DFT results

* wurtzite OZn in P6$_3$mc, No. 186, (0001) in-plane biaxial strain of +1.5%: PBEsol V/N 12.0 Å³ per atom [measured: unstrained OZn (P63mc): volume 11.90 Å³/atom (298 K, diffraction)]
* IrCuAl2 in P4/mmm: PBEsol density of electronic states g(E) within roughly 0.2 eV on either side of the Fermi level 0.266 states/eV per atom, average band velocity magnitude at E$_F$ 7.203 10⁵ m/s, Hill-averaged shear modulus G$_H$ 82.38 GPa, isotropic Young's modulus in the Voigt–Reuss–Hill (VRH) scheme 214.6 GPa, c$_{11}$ 266.8 GPa, c$_{12}$ 134.5 GPa
* rutile IrO$_2$: PBEsol lattice constant a 4.472 angstrom, unit-cell parameter c 3.154 angstrom, ρ$_{calc}$ 11.81 g cm⁻³, mean nearest-neighbour distance 1.953 angstrom, shortest Ir–X distance (X in the first shell) 1.953 angstrom, longest Ir–neighbour distance in the first coordination sphere 1.987 angstrom [measured: a = 4.49, c = 3.14 Å (rutile), density 11.72 g/cm³ (tetragonal)]
* Si-II: PET-OMAD-S (machine-learned potential) V/N 15.0 Å³ per atom [measured: Si (Fd-3m): volume 20.02 Å³/atom (diffraction)]